Computed values

MACE-MPA-0 (machine-learned potential) run on La2CuCoGe4 (Pm, no. 6) finished: volume = 20.0 Å³/atom
GGA-PBEsol run on Pb2Sn4S3Se3 (P2/m) finished: volume = 25.7 Å³/atom
r²SCAN run on Ti2AgAl3 (Cmmm, no. 65) finished: volume = 16.0 Å³/atom
GGA-PBEsol run on Lu3Ru2Al (P4/mmm, no. 123) finished: volume = 19.0 Å³/atom
MACE-MPA-0 (machine-learned potential) run on Ag2CuSnTe4 (I-42m) finished: volume = 31.9 Å³/atom
r²SCAN run on Hf5ZrSn2Ge (Amm2, no. 38) finished: volume = 21.2 Å³/atom
PET-OMat-S (machine-learned potential) run on RuCo3NiAg3 (P1, no. 1) finished: volume = 13.9 Å³/atom
GGA-PBEsol run on La2YSbP (Pmc21, no. 26) finished: volume = 27.4 Å³/atom
PET-OMat-S (machine-learned potential) run on CePdCd (P-62m, no. 189) finished: volume = 23.1 Å³/atom
r2SCAN-L run on Cu4Si (I4/m, no. 87) finished: volume = 11.8 Å³/atom
PET-OMat-S (machine-learned potential) run on Li3PTe4 (Pmn21, no. 31) finished: volume = 30.2 Å³/atom
MACE-MPA-0 (machine-learned potential) run on InBi3S2SeTe3 (Imm2, no. 44) finished: volume = 30.2 Å³/atom
HSE run on BaTiO3 (C2/m) finished: volume = 16.5 Å³/atom; vs observed: BaTiO3 (R3m): volume = 12.84 Å³/atom (diffraction)
Stillinger-Weber (force field) run on Cd3Zn3S2TeSe3 (Pm, no. 6) finished: volume = 25.1 Å³/atom
r2SCAN+rVV10 run on Rh4NiIn5 (P4/mmm, no. 123) finished: volume = 16.0 Å³/atom
EAM (force field) run on TiCu2Al (Fm-3m) finished: volume = 14.5 Å³/atom; vs observed: volume = 13.66 Å³/atom (diffraction)
GGA-PBEsol run on Hf3TiPd2 (P4mm, no. 99) finished: volume = 18.0 Å³/atom
GGA-PBEsol run on Ta2NiGe (P21/m) finished: volume = 15.1 Å³/atom
GGA-PBEsol run on InAlPAs (Cm, no. 8) finished: volume = 24.0 Å³/atom
PET-OMat-S (machine-learned potential) run on CuZn3Ga (Cmcm, no. 63) finished: volume = 15.0 Å³/atom
MACE-MPA-0 (machine-learned potential) run on RbHI2 (I4/mcm, no. 140) finished: volume = 39.6 Å³/atom
SevenNet-l3i5 (machine-learned potential) run on In3Au6BiSb2 (Cm, no. 8) finished: volume = 24.4 Å³/atom
GGA-PBEsol run on BaPt2As2 (I4/mmm, no. 139) finished: volume = 20.4 Å³/atom
r²SCAN run on Cd2Hg3Se2S3 (Cm, no. 8) finished: volume = 27.3 Å³/atom
GGA-PBEsol run on HfTi7Ta4Fe4 (C2/m, no. 12) (remark: doubtful: it relaxed to a cell whose proportions differ from the given one's by over 8%) finished: volume = 15.1 Å³/atom
r2SCAN+D3(BJ) run on Nb2MoWSe8 (Pm, no. 6) finished: volume = 21.1 Å³/atom
GGA-PBEsol run on Sr2Mn2SnO8 (C2/m) finished: volume = 13.2 Å³/atom
LDA run on Sr4Mg3 (I4/mmm, no. 139) finished: volume = 36.1 Å³/atom
r²SCAN run on Cd3HgBeSTe4 (Pm, no. 6) finished: volume = 30.7 Å³/atom
PET-OMat-S (machine-learned potential) run on BaSn2Te3 (C2/c, no. 15) finished: volume = 37.8 Å³/atom
HSE run on Pd8TeS (P-4, no. 81) finished: volume = 15.9 Å³/atom
GGA-PBEsol run on Cr2FeAl (F-43m, no. 216) (remark: doubtful) finished: volume = 11.5 Å³/atom